Calculated properties

| crystal | symmetry | case | method | remark | result | measured |
|---|---|---|---|---|---|---|
| rock-salt ZrN | Fm-3m | - | PBE | - | volume 12.2 Å³/atom | volume 11.99 Å³/atom (diffraction) |
| VWCr2N2 | P4mm | - | PBE | doubtful | volume 10.3 Å³/atom | - |
| In4GaAlN6 | P3m1 | -1% uniaxial strain along [11-20] | PBE | - | hole mass (harmonic mean over directions) 0.170 m_e | - |
| wurtzite InAs | - | - | LDA | without LO-TO splitting | highest zone-center phonon 218 cm-1 | InAs (P63mc): highest zone-centre phonon 217.2 cm⁻¹ (nanostructure, 78 K, Raman scattering) |
| MgSnN2 | R3m | - | PW91 | - | formation energy -0.40 eV/atom | - |
| Ni2Sn | P63/mmc | - | r2SCAN | - | formation energy -0.11 eV/atom | - |
| anatase (TiO2) | - | at 4.5 GPa | Buckingham (force field) | - | enthalpy relative to the Fd-3m structure -786.7 meV/atom | - |
| MnFe2Pt2Co7 | Pmm2 | - | PBE | - | calculated band gap 0.00 eV | - |
| FeCoNi2 | Pmmm | -1% biaxial strain in the (001) plane | LDA | - | magnetic moment 1.43 μB/atom | - |
| HfZr2TiO8 | P-4m2 | - | HSE03 | - | calculated smallest direct gap 3.468 eV | - |
| Ba2TiSnO6 | Fm-3m | - | rigid-ion Morse (force field) | doubtful | energy relative to the Pmm2 order -6.858 meV/atom | - |
| rock-salt KCl | - | at 2 GPa | PBE+D3(BJ) | - | calculated smallest direct gap 5.356 eV | KCl (rock-salt, Fm-3m) at ambient pressure: band gap 8.5 eV (approximate) |